Compound  Symmetry  Method  Isotropic shear modulus [GPa]  Isotropic Young's modulus [GPa]  Isotropic Poisson's ratio  Elastic constant C11 [GPa]  Elastic constant C12 [GPa]  Elastic constant C13 [GPa]  experiment
Li2O  Fm-3m  PBEsol  71.2  166  0.166  209  19.8  19.8  Young's modulus 140 GPa (ceramic), C11 202 GPa (300 K, inelastic neutron scattering), C12 25 GPa
zinc-blende CdSe  F-43m  MS2  14.9  40.8  0.367  62.6  45.6  45.6  CdSe (F-43m): Young's modulus 53 GPa (film, on GaSb (211)B substrate, nanoindentation); CdSe (P63mc): shear modulus 15 GPa (polycrystal, 298 K), Poisson's ratio 0.37
INa  Fm-3m  HSE06+D3  12.0  30.2  0.258  47.5  7.5  7.5  shear modulus 8.5 GPa (cubic, 293 K, polycrystal average from single-crystal data), Young's modulus 22 GPa, Poisson's ratio 0.271 (rock salt, single crystal, 295 K, Hill average of single-crystal constants, ultrasonic pulse), C11 30.25 GPa, C12 9 GPa (single crystal)
pyrite-type PtSb2  Pa-3  RPBE  52.7  134  0.269  196  46.6  46.6  C11 260 GPa (pyrite, single crystal, 298 K, ultrasonic pulse-echo), C12 68 GPa (pyrite, single crystal, 298 K, ultrasonic pulse-echo)
strontianite (CO3Sr)  -  revPBE+D3  29.8  76.4  0.279  69.4  28.4  38.7  shear modulus 32 GPa (strontianite (aragonite type), single crystal, 298 K, from single-crystal stiffnesses, Brillouin spectroscopy)
YAl2  Fd-3m  revTPSS  67.8  161  0.184  186  34.2  34.2  C11 171 GPa
CuH  P6_3mc  LAK  32.1  86.7  0.352  130  72.9  79.4  -
InLi  Fd-3m  r²SCAN+D3  22.0  56.4  0.280  53.8  37.2  37.2  C11 56 GPa, C12 41.69 GPa (single crystal, 293 K, ultrasonic)